Calculated properties

GW (G₀W₀@PBEsol) run on zinc-blende InP (space group F-43m), +2% biaxial strain in the (001) plane, other dimensions held finished: theoretical VBM–CBM gap = 0.86 eV [experiment: unstrained InP (cubic (-43m), F-43m): band gap 1.35 eV]
r2SCANh run on GdAlO₃ (space group P3m1, #156) finished: theoretical VBM–CBM gap = 3.95 eV [experiment: GdAlO3 (Pnma): optical gap 7.08 eV (host exciton energy)]
SCAN run on hcp Zn (space group P63/mmc), at 5 GPa finished: theoretical VBM–CBM gap = 0.00 eV [experiment: Zn (P63/mmc) at ambient pressure: band gap 0 eV (a metal, no gap)]
GGA-PBEsol run on In₃As₂Sb (space group Cm, #8), Cm order with 44% unlike pairs finished: theoretical VBM–CBM gap = 0.00 eV
SCAN run on BaPbTi₂O₆ (space group P4mm, #99) finished: theoretical VBM–CBM gap = 2.16 eV
PBE+D3(BJ) run on orthorhombic WTe₂, +2% uniaxial strain along [010] finished: theoretical VBM–CBM gap = 0.00 eV [experiment: WTe2 (1T' monolayer, Pmn21): band gap 0.06 eV (monolayer, film, doped, ARPES)]
LDA run on Co₂Pd (space group P3̄m1, #164), +1.5% biaxial strain in the (0001) plane finished: theoretical VBM–CBM gap = 0.00 eV
r²SCAN run on ordered Ge₀.₉Si₀.₁ (space group I4̄m2, #119), +1.2% shear strain between [001] and [100] finished: theoretical VBM–CBM gap = 0.45 eV
GGA-PBE run on Co3Se4 (space group C2/m) finished: theoretical VBM–CBM gap = 0.00 eV
HSE06@PBE run on LiSrGaP₂ (space group I4̄m2, #119), +1% uniaxial strain along [110] finished: theoretical VBM–CBM gap = 1.31 eV
HSEsol run on VSe₂, two-dimensional (2D) nanosheet, +1% uniaxial strain along a shortest lattice vector (remark: not the ground state) finished: theoretical VBM–CBM gap = 0.00 eV
HSE06@PBE run on WMoSe₂Te₂ (space group P3m1, #156), +2.25% biaxial strain in the (0001) plane, other dimensions held (remark: doubtful: the step to a band edge, which was taken from another method's bands, may not hold here) finished: theoretical VBM–CBM gap = 0.72 eV